Simulation summary

crystal  symmetry  system  theory  result  measured
Ga2AgCaSi  Imm2  -  DFT-r2SCAN  formation energy -0.4 eV/atom  -
ordered Sr2Zn0.5Cd0.5  Cmmm  -  r2SCAN+SOC  volume 39 A^3/atom  -
ordered Mg0.5Zn0.5Se  P3m1  under 4.5 GPa pressure  LAK  calculated minimum direct energy gap 2.868 eV  -
L12 Pt3In  Pm-3m  +0.8% biaxial strain in the (111) plane  DFT-r2SCAN  unit cell dimension a 4.025 Å; calculated density 17.83 g cm⁻³; mean NN distance 2.831 Å; minimum first-shell coordination distance d_min of In 2.831 Å; maximum distance from In to its first-shell neighbors 2.861 Å; (111) out-of-plane strain -0.782 %  unstrained Pt3In (Cu3Au type, Pm-3m): a = 3.99 Å; unstrained Pt3In (yixunite, Pm-3m): density 18.33 g/cm³
Al2La2O2Se3S  Pmc2_1  using the La2Ga2O2Se3S cell parameters  DFT-r2SCAN  lowest q = 0 optical phonon frequency ν_opt (minus sign if imaginary) 57.03 cm^-1  -
ordered Ba3Si0.5Ge0.5O  Imm2  under 2 GPa pressure  HISS  calculated energy gap 0.3 eV  -
SnPb2SeTe2  Imm2  -  DFT-r2SCAN  volume 32 A^3/atom  -
BaSn3Te4  Pm-3m  -  DFT-r2SCAN  volume 36 A^3/atom  -
ordered Ga0.25Al0.75N  P-43m  -1.5% equibiaxial strain in (111)  DFT-r2SCAN  volume 10 A^3/atom  -
KRb2BiF6  R3  -  DFT-r2SCAN  average ε∞ 2.113; n_avg (long-wavelength limit, mean over directions) 1.454; Δn (ne − no) -0.014  -
SiBr4  I-42m  under 2 GPa pressure  rVV10  volume 29 A^3/atom  SiBr4 (P21/c) at ambient pressure: volume 33.91 Å³/atom (147 K, diffraction)
BaCa2LaIr  P4/mmm  -  MACE-MPA-0 (machine-learned potential)  lowest q = 0 optical phonon frequency ν_opt (minus sign if imaginary) 30.58 cm^-1  -
ordered Hg0.2Zn0.8Se0.4Te0.6  R3m  uniaxially strained by -2.4% along [11-20]  Hartree-Fock  volume 30 A^3/atom  -
ordered K0.5Li0.5CuBr2  I222  uniaxially strained by -0.5% along [010]  DFT-HSE06  maximum distance from Cu to its first-shell neighbors 2.676 Å  -
double perovskite TaLa2NaO6  -  -  DFT-r2SCAN  lowest q = 0 optical phonon frequency ν_opt (minus sign if imaginary) 62.59 cm^-1; average ε∞ 4.197; n_avg (long-wavelength limit, mean over directions) 2.049  -
FeV3Nb2  R-3m  -1.5% equibiaxial strain in (0001)  SevenNet-l3i5 (machine-learned potential)  energy difference ΔE with respect to the unstrained lattice 4.410 meV atom⁻¹; mean in-plane stress (negative in compression) -3.224 GPa  -